DFT results

According to HSE03, the (11-20) surface of RhCoCu2Al6 (space group P3m1) (6.1 Å film) (remark: doubtful: it includes the strain energy of another functional's geometry) has a specific surface energy of 1.6 J m⁻².

In the lab, undoped LaScO3 (Pnma) shows a band gap of 6.0 eV (onset of optical conductivity). According to DFT-HSE06, P_O (5-fold site) in orthorhombic LaScO3 (space group Pnma) (8.33% P) has a calculated largest energy gap near the Fermi level of 1.934 eV, a calculated gap between the highest occupied and lowest unoccupied levels of 1.170 eV, a net spin magnetic moment per cell of 1 μB and a maximum local spin moment of 0.476 μB.

According to HSEsol, the (1 1 0) surface of tetragonal nickel aluminum sulfide (NiAlS2) (space group I-42d) (3.7 Å film) (remark: doubtful: this k-mesh is coarse for a metal) has a VBM depth below vacuum of 6.3 eV.

At the HSE06+D3(BJ) level, trigonal TaSn2S4Se2 (space group P-3m1) shows a density of electronic states g(E) within roughly 0.4 eV on either side of the Fermi level of 0.188 states/eV per atom.

At the DFT-HSE06 level, the (1 1 0) surface of cubic MgScCu2 intermetallic (space group Fm-3m) (6.7 Å film) (remark: doubtful: it includes the strain energy of another functional's geometry) shows a specific surface energy of 1.2 J m⁻².

According to DFT-r2SCAN, Y_Sr in infinite-layer SrCuO2 (space group P4/mmm) (1 in 8) has a density of electronic states g(E) within roughly 0.4 eV on either side of the Fermi level of 0.168 states/eV per atom.

At the r2SCAN+D3(BJ) level, monoclinic zirconium niobium telluride (Zr2NbTe6) (space group C2/m) shows a density of electronic states g(E) within roughly 0.2 eV on either side of the Fermi level of 0.481 states/eV per atom.

According to DFT-PBEsol, rhombohedral Sc8C3N (space group R-3m) has a density of electronic states g(E) within roughly 0.4 eV on either side of the Fermi level of 0.737 states/eV per atom.

When BaSiF6 (R-3m) is measured, the formation enthalpy is -2894 kJ/mol (298 K). According to DFT-HSE06, cubic BaSiF6 (space group Fm-3m) has a formation energy per atom of -3.7 eV/atom.

At the DFT-r2SCAN level, orthorhombic ScAgTe2O8 (0 1 0) (space group Cmmm) (3.6 Å film) shows a ⟨dNN⟩ of 1.983 Å, a height difference between the highest and lowest nuclei in the film of 2.582 Å and a minimum distance between any two atoms of 1.915 Å.

According to r2SCAN+rVV10, an atomically thin sheet of orthorhombic AlGeTe3 (space group Cmc21) (1 layer) has a cleaving energy of 0.3 J m⁻².

At the DFT-PBEsol level, the (0 1 0) surface of orthorhombic Zr4TiZn intermetallic (space group Cmmm) (12.9 Å film) shows a work function Φ of 4.0 eV.

According to SevenNet-0 (machine-learned potential), tetragonal AgCu2Al intermetallic (space group P4mm) (remark: doubtful: it relaxed to a cell whose proportions differ from the given one's by over 8%) has a second-order elastic constant C11 of 113.2 GPa, a second-order elastic constant C12 of 124.8 GPa, a second-order elastic constant C13 of 109.2 GPa, a second-order elastic constant C33 of 141.9 GPa and a second-order elastic constant C44 of 47.76 GPa.

At the DFT-r2SCAN level, a neutral Ti vacancy in TiV4Cr (space group C2/m) (24-atom cell, from the pure elements) shows a formation enthalpy of 2.8 eV.

At the MACE-MPA-0 (machine-learned potential) level, neutral Vac_As in orthorhombic Rb2GeAs2 (space group Ibam) (30-atom cell, from the pure elements) shows a formation enthalpy of 1.1 eV.

According to DFT-r2SCAN, trigonal silver copper fluoride (AgCuF6) (space group P312) has a lattice parameter a of 4.851 Å and a unit cell dimension c of 4.651 Å.

According to DFT-r2SCAN, the (10-10) surface of K4ZnSb2 (space group R-3m) (8.6 Å film) has a specific surface energy of 0.3 J m⁻².

According to HSEsol, a sheet of HfSSe (space group P21/m) (1 layer) has a VBM depth below vacuum of 6.4 eV.

At the r2SCAN+D3(BJ)-ATM level, Sb substituting for Sn in Ag5InSn (space group P4/mmm) (1 in 4) shows a density of electronic states g(E) within roughly 0.4 eV on either side of the Fermi level of 0.329 states/eV per atom.

According to DFT (LDA), neutral Vac_Nb in rhombohedral titanium niobium aluminum carbide (Ti3Nb2Al2C3) (space group R-3m) (40-atom cell, from the pure elements) (remark: doubtful: it includes the strain energy of another functional's geometry) has a formation enthalpy of 5.0 eV.

According to DFT-HSE06, tetragonal Ti2Cu3 intermetallic (space group I4/mmm) has a total magnetic moment per atom of 0.3 μ_B/atom.

According to DFT-PBEsol, the (0 1 0) surface of orthorhombic silver thallium sulfide (AgTlS) (space group Pnma) (8.7 Å film) has a ⟨dNN⟩ of 2.585 Å, a height difference between the highest and lowest nuclei in the film of 6.815 Å and a minimum distance between any two atoms of 2.333 Å.

According to DFT-r2SCAN, Si_Sb in cubic calcium iron antimonide (CaFe4Sb12) (space group Im-3) (1 in 24) (remark: doubtful: the cells may be in different spin or electronic states, so their differences needn't come from the stated change) has a ΔE_sub of 0.7 eV.

At the PET-MAD-S 1.6 (machine-learned potential) level, CuHgSI (space group Pna21) shows a formation energy per atom of -0.4 eV/atom.

According to DFT-PBEsol, Rh substituting for Cu in stannite Cu2HgSnSe4 (space group I-42m) (1 in 8) has a ΔE_sub of 1.1 eV.

At the DFT-HSE06 level, neutral As_P (next to 4 Ga) in tetragonal ordered In0.5Ga0.5P0.5As0.5 (space group P-4m2) (32-atom cell) shows an average outward displacement of the defect's nearest neighbors of 0.060 Å and a maximum host-atom displacement Δr_max of 0.060 Å.

According to DFT-PBEsol, the (10-10) surface of hexagonal AuZn5 intermetallic (space group P-62m) (4.1 Å film) has a density of electronic states g(E) within roughly 0.2 eV on either side of the Fermi level of 0.389 states/eV per atom.

According to DFT-HSE06, neutral Ag_Al in rhombohedral Ag6Al intermetallic (space group R-3) (28-atom cell, Al-rich) (remark: doubtful: it includes the strain energy of another functional's geometry) has a formation enthalpy of 0.3 eV.

At the DFT (LDA) level, neutral Ga_As (site 2 of 2) in tetragonal ordered GaAs0.8Sb0.2 (space group I-4m2) (30-atom cell, from the pure elements) (remark: doubtful: it includes the strain energy of another functional's geometry) shows a formation enthalpy of 1.7 eV.

In experiments on undoped AlN (adamantine, P63mc), the band gap is 6.2 eV (300 K). At the HSE12s level, Mn_Al in wurtzite AlN (space group P63mc) (1 in 36) shows a calculated largest energy gap near the Fermi level of 2.675 eV, a calculated gap between the highest occupied and lowest unoccupied levels of 2.118 eV, a net spin magnetic moment per cell of 4 μB and a maximum local spin moment of 3.513 μB.

At the HSE12 level, the (0 1 0) surface of orthorhombic yttrium platinum selenide (Y7Pt2Se2) (space group Imm2) (7.5 Å film) shows a calculated band gap of 0.0 eV.

At the DFT-PBEsol level, In_Ag in monoclinic Ba3Pd7Ag2 intermetallic (space group C2/m) (1 in 6) shows a density of electronic states g(E) within roughly 0.4 eV on either side of the Fermi level of 0.341 states/eV per atom.